Bi$_3$Cu$_4$Ni$_4$Sb [Fm$\bar{3}$m] | r2SCAN+rVV10 | heat of formation: 0.02 eV per atom
K2La3As3 [P63/mcm], no spin | r2SCAN+rVV10 | heat of formation: -1.13 eV per atom
Ga$_2$Ni$_2$Ge [P$\bar{3}$m1] | r²SCAN | heat of formation: -0.30 eV per atom
PtScAs [F$\bar{4}$3m] | r²SCAN | heat of formation: -1.25 eV per atom
Ga$_{15}$In$_{16}$Si$_2$P$_{31}$ [Pm] | r2SCANh | heat of formation: -0.41 eV per atom
GaPd$_2$LiSe$_4$ [P4/nmm] | r²SCAN | heat of formation: -0.62 eV per atom
Ta$_2$Sn$_2$Cu$_3$O$_{12}$ [Pn$\bar{3}$] | r2SCAN+U | heat of formation: -2.05 eV per atom
Mo$_2$CrNaO$_8$ [C2/c] | r2SCAN+U | heat of formation: -2.10 eV per atom
BaHo3(OH)10F·H2O [P1] | r²SCAN | heat of formation: -2.06 eV per atom
InLa$_3$Se$_6$ [P2$_1$2$_1$2] | r²SCAN | heat of formation: -1.94 eV per atom
Y$_2$Ge$_5$ [Pmmn] | r²SCAN | heat of formation: -0.55 eV per atom
Ga$_3$Cu$_3$Ir$_7$Ti$_7$Li$_3$Sb$_4$ [R3] | r²SCAN | heat of formation: -0.66 eV per atom
RuP$_3$O$_9$ [P$\bar{1}$] | r²SCAN | heat of formation: -2.01 eV per atom
Rh$_{12}$InSb$_{10}$Se$_{13}$ [P3] | r2SCAN+rVV10 | heat of formation: -0.61 eV per atom
PtLiK$_2$F$_5$ [P4/mmm] | r2SCAN+rVV10 | heat of formation: -2.51 eV per atom
GaPtMg$_2$ [P6$_3$/mmc] | r²SCAN | heat of formation: -0.71 eV per atom
α-trisilicon tetranitride | r²SCAN | heat of formation: -1.28 eV per atom [experiment: formation enthalpy -828.7 kJ/mol (powder, 298.15 K, fluorine combustion calorimetry)]
MoCu$_3$AsSe$_3$ [Imm2] | r²SCAN | heat of formation: -0.31 eV per atom
Pd$_6$ThCaB [R3m] | r²SCAN | heat of formation: -0.75 eV per atom
Mn$_3$Bi$_2$CaO$_{11}$ [Pn$\bar{3}$] | SCAN | heat of formation: -1.83 eV per atom
Al$_6$Re$_2$Mo [C222] | r²SCAN | heat of formation: -0.28 eV per atom
Ni$_{13}$Co$_8$B$_6$Sb$_2$ [Fm$\bar{3}$m] | r²SCAN | heat of formation: -0.16 eV per atom
HfSn2O4 [P21/c] | r2SCAN+rVV10 | heat of formation: -2.45 eV per atom
ordered Ga$_{1.5}$Al$_{0.5}$O$_3$ [Ia$\bar{3}$] | r²SCAN | heat of formation: -2.35 eV per atom
Ba$_2$P [R$\bar{3}$m] | r²SCAN | heat of formation: -1.04 eV per atom
InHg$_5$Ca$_2$ [Pmmn] | r2SCAN+rVV10 | heat of formation: -0.45 eV per atom
SnPbHf$_5$B$_8$ [P$\bar{6}$m2] | r²SCAN | heat of formation: -0.88 eV per atom
Al$_3$CuO$_6$ [R3] | r2SCAN+U | heat of formation: -2.65 eV per atom
Cu2W4O11Te2 [Immm] | r²SCAN | heat of formation: -1.77 eV per atom
Hf2ZrB6 [P6/mmm] | r²SCAN | heat of formation: -1.07 eV per atom
LiIn$_7$Ge$_7$O$_{28}$S [P1], spin-paired calculation | r²SCAN | heat of formation: -1.79 eV per atom
K$_2$VP$_2$O$_8$ [C2/m] | r2SCAN+U | heat of formation: -2.54 eV per atom